First-principles data

compound, symmetry, case, theory, remark, result, measured
tetragonal InAlN₂ (110), I4̄2d, t_film = 8.3 Å, HSE06, -, electron affinity 3.92 eV, -
Cd4SeS3, P-43m, -, PBEsol+D3(BJ), -, volume 24.7 Å³/atom, -
orthorhombic NaLiC₂ (100), Imm2, t_film = 4.1 Å, PET-OMat-S (machine-learned potential), -, surface energy 0.26 J/m2, -
AlScO3, P3m1, "sheet, 1 layer", vdW-DF, doubtful, electron affinity 6.42 eV, -
CsRbI₂, -, "thin (112̄0)-oriented layer, roughly 11 Å in thickness, a {110} face of the cubic parent, outermost rubidium substituted with potassium", PBE, -, mean distance to the nearest neighbour 3.607 Å; height between the outermost atoms 8.067 Å; distance from a replaced site to the nearest atom of the rest of the film 3.464 Å, -
monoclinic zirconium trialuminide, C2/m, "In substitutional on Al (site 2 of 3), 1 out of 24", SCAN, -, density of states within about 0.4 eV of the Fermi level 0.249 states/eV per atom, -
tetragonal PtCuAl₄, I422, "neutral Cu antisite on the Al site, cell size N_atoms = 24", r2SCAN, -, mean outward shift of the defect site's first shell of neighbours -0.024 Å; largest shift of a host atom 0.155 Å, -
monoclinic Mo₂SeTe₃, P2₁/m, "isolated sheet, layer count 2", rev-vdW-DF2, -, electron affinity 3.96 eV, -
trigonal Mo₂SSeTe₂, P3m1, "neutral Se vacancy defect (site 1 of 2), cell size N_atoms = 36", LDA, -, net spin moment of the cell 0.023 μB; largest spin moment on one atom 0.007 μB, -
TiSnSSe3, Pm, "sheet, 1 layer", PBE+D3(BJ), -, work function 5.74 eV, -
trigonal MgZnO₂ (112̄0), P3m1, t_film = 8.2 Å, HSE06@PBE, -, calculated smallest direct gap 3.905 eV, "MgZnO2 (alloy, P63mc): band gap = 4.5 eV (film)"
trigonal PdAuSn₂, P3̄m1, -, PBE, -, lattice constant a 4.227 Å; lattice constant c 5.705 Å; density 10.17 g/cm³; mean distance to the nearest neighbour 2.801 Å; shortest distance between two atoms 2.784 Å, -
wurtzite aluminum arsenide (101̄0), -, t_film = 13.9 Å, PBEsol, -, ionization energy 5.36 eV, AlAs (F-43m): ionisation energy = 6 eV
Si3C2, R-3m, "N substituting for C (site 2 of 2), 1 in 16", PBE, -, density of states within about 0.4 eV of the Fermi level 0.186 states/eV per atom, -
Al2Cu, -, "(101) film, about 10 Å thick, with Ru for the outermost Cu", r2SCAN, -, density of states within about 0.2 eV of the Fermi level 0.353 states/eV per atom, -
tetragonal HfThSi₂O₈ (100), I4̄m2, t_film = 6.9 Å, r²SCAN+rVV10, -, ionization energy 7.34 eV, -